DFT results

DFT (PBE) predicts that BiInO₆Pb₂ in Fm3̄m, No. 225 has a ρ of 9.147 g/cc, an average distance from each atom to its closest neighbor of 2.280 Å, a unit cell dimension a of 8.461 Å and an average nearest-neighbor distance at the 6-coordinate In site of 2.133 Å.

DFT (PBEsol) gives Al₂B₂N₃P in P3m1, No. 156 a ρ of 3.143 g/cc, an average distance from each atom to its closest neighbor of 1.702 Å, a unit cell dimension a of 3.022 Å, a unit cell dimension c of 9.923 Å and an avg. 1NN shell distance (Al site) of 1.862 Å.

DFT (PBEsol) gives FeRu in Pm3̄m, No. 221 a ρ of 10.45 g/cc, an average distance from each atom to its closest neighbor of 2.530 Å, a unit cell dimension a of 2.922 Å and an average nearest-neighbor distance at the 8-coordinate Fe site of 2.530 Å.

DFT (PBEsol) predicts that dimanganese antimonide in P4/nmm, No. 129 (ferromagnetic (100) sheets with alternating magnetization) has a ρ of 8.618 g/cc and an average distance from each atom to its closest neighbor of 2.484 Å. When Mn2Sb (P4/nmm) is measured, the density is 7 g/cm³.

DFT-LDA gives GeO₈TiZr₂ in Pmm2, No. 25 a ρ of 5.827 g/cc, an average distance from each atom to its closest neighbor of 1.934 Å, a unit cell dimension a of 3.415 Å, a lattice constant b of 6.969 Å, a unit cell dimension c of 5.159 Å and an average nearest-neighbor distance at the 8-coordinate Ge site of 2.165 Å.

DFT (PBE) gives silver nickelate in P6₃/mmc, No. 194 a ρ of 7.045 g/cc, an average distance from each atom to its closest neighbor of 2.002 Å, a unit cell dimension a of 2.962 Å, a unit cell dimension c of 24.63 Å and an average nearest-neighbor distance at the 6-coordinate Ni site of 1.966 Å.

r2SCAN meta-GGA gives Ba₃S₆W in Fm3̄m, No. 225 a ρ of 4.506 g/cc, an average distance from each atom to its closest neighbor of 2.689 Å, a unit cell dimension a of 10.51 Å and an avg. 1NN shell distance (S site) of 2.364 Å.

DFT (PBEsol) predicts that Fe2Pt3Co3 in P4mm has a ρ of 14.47 g/cc, an average distance from each atom to its closest neighbor of 2.514 Å, a unit cell dimension a of 3.736 Å, a unit cell dimension c of 7.183 Å and an average nearest-neighbor distance at the 12-coordinate Co site of 2.553 Å.

DFT (PBEsol) gives NaNO2 in Imm2 a ρ of 2.159 g/cc, an average distance from each atom to its closest neighbor of 1.566 Å, a unit cell dimension a of 3.550 Å, a lattice constant b of 5.417 Å, a unit cell dimension c of 5.519 Å and an average nearest-neighbor distance at the 7-coordinate Na site of 2.493 Å. Experimentally, it has a density of 2.168 g/cm³ (given as specific gravity) and a = 3.518, b = 5.382, c = 5.535 Å (120 K, on the paper's own axes).

DFT-LDA predicts that HgPbS₂ in R3̄m, No. 166 has a ρ of 8.838 g/cc, an average distance from each atom to its closest neighbor of 2.773 Å, a unit cell dimension a of 4.003 Å, a unit cell dimension c of 19.16 Å and an average nearest-neighbor distance at the 6-coordinate Pb site of 2.889 Å.

DFT (PBEsol) gives InGa3As4 in P-43m (-1.2% biaxial strain in the (001) plane) a ρ of 5.469 g/cc, an average distance from each atom to its closest neighbor of 2.472 Å, a minimum first-shell distance around As of 2.456 Å, a longest As bond length in the first coordination shell of 2.582 Å and a strain perpendicular to the (001) plane of 1.142 %.

DFT (PBEsol) predicts that AsKMg in P4/nmm, No. 129 has a ρ of 2.909 g/cc, an average distance from each atom to its closest neighbor of 2.954 Å, a unit cell dimension a of 4.524 Å, a unit cell dimension c of 7.715 Å and an average nearest-neighbor distance at the 4-coordinate As site of 2.712 Å. Experimentally, it has a = 4.546, c = 7.716 Å.

DFT (PBEsol) predicts that CSi5 in P3m1 has a ρ of 2.539 g/cc, an average distance from each atom to its closest neighbor of 2.127 Å, a unit cell dimension a of 3.573 Å, a unit cell dimension c of 9.018 Å and an average nearest-neighbor distance at the 4-coordinate C site of 2.077 Å.

DFT (PBE) gives Al₂Ru₂TiW in Imm2, No. 44 a ρ of 9.034 g/cc, an average distance from each atom to its closest neighbor of 2.620 Å, a unit cell dimension a of 5.047 Å, a lattice constant b of 5.133 Å, a unit cell dimension c of 6.921 Å and an average nearest-neighbor distance at the 12-coordinate Ru site of 2.728 Å.

DFT (PBEsol) predicts that Au₂FeNi in P4/mmm, No. 123 (remark: not the ground state) has a ρ of 14.92 g/cc, an average distance from each atom to its closest neighbor of 2.675 Å, a unit cell dimension a of 3.975 Å, a unit cell dimension c of 3.582 Å and an average nearest-neighbor distance at the 12-coordinate Au site of 2.721 Å.

r2SCAN meta-GGA gives CMoSiTa in R3m, No. 160 a ρ of 9.707 g/cc, an average distance from each atom to its closest neighbor of 2.275 Å, a unit cell dimension a of 3.105 Å, a unit cell dimension c of 19.48 Å and an average nearest-neighbor distance at the 3-coordinate Mo site of 2.107 Å.

PBE+D3(BJ) predicts that AuGaSSe in P6̄m2, No. 187 has a ρ of 6.466 g/cc, an average distance from each atom to its closest neighbor of 2.433 Å, a unit cell dimension a of 3.875 Å, a unit cell dimension c of 14.92 Å and an average nearest-neighbor distance at the 4-coordinate Au site of 2.523 Å.

DFT (PBE) gives AgNaO in I4/mmm, No. 139 a ρ of 4.551 g/cc, an average distance from each atom to its closest neighbor of 2.176 Å, a unit cell dimension a of 9.557 Å, a unit cell dimension c of 4.693 Å and an average nearest-neighbor distance at the 4-coordinate Na site of 2.380 Å. In experiments on it, a = 9.52, c = 4.617 Å (diffraction).

rVV10 gives B₃Sb₄Sc in Imm2, No. 44 (at 3 GPa) a ρ of 5.506 g/cc, an average distance from each atom to its closest neighbor of 2.269 Å and an avg. 1NN shell distance (Sb site) of 2.274 Å.

DFT (PBEsol) predicts that Ga₂LiPt in Fm3̄m, No. 225 has a ρ of 10.08 g/cc, an average distance from each atom to its closest neighbor of 2.634 Å, a unit cell dimension a of 6.083 Å and an average nearest-neighbor distance at the 8-coordinate Pt site of 2.634 Å. In experiments on Ga2LiPt (Fm-3m), a = 6.055 Å (diffraction).

DFT (PBEsol) gives Cs2Te3 in Cmc21 a ρ of 5.057 g/cc, an average distance from each atom to its closest neighbor of 3.215 Å, a unit cell dimension a of 8.343 Å, a lattice constant b of 12.20 Å, a unit cell dimension c of 8.373 Å and an avg. 1NN shell distance (Te site) of 2.848 Å.

DFT (PBE) gives Pd2NiSi6 in P-3m1 a ρ of 5.250 g/cc, an average distance from each atom to its closest neighbor of 2.426 Å, a unit cell dimension a of 3.998 Å, a unit cell dimension c of 10.06 Å and an average nearest-neighbor distance at the 8-coordinate Pd site of 2.504 Å.

r2SCAN meta-GGA gives ReMoO6 in P4/mbm a ρ of 5.907 g/cc, an average distance from each atom to its closest neighbor of 1.880 Å, a unit cell dimension a of 5.300 Å, a unit cell dimension c of 7.569 Å and an average nearest-neighbor distance at the 6-coordinate Re site of 1.876 Å.

DFT (PBEsol) gives h-zirconium ruthenium phosphide in P6̄2m, No. 189 a ρ of 8.281 g/cc, an average distance from each atom to its closest neighbor of 2.528 Å, a unit cell dimension a of 6.409 Å, a unit cell dimension c of 3.776 Å and an average nearest-neighbor distance at the 11-coordinate Zr site of 2.835 Å. In experiments on ZrRuP (P-62m), a = 6.459, c = 3.778 Å (powder X-ray diffraction).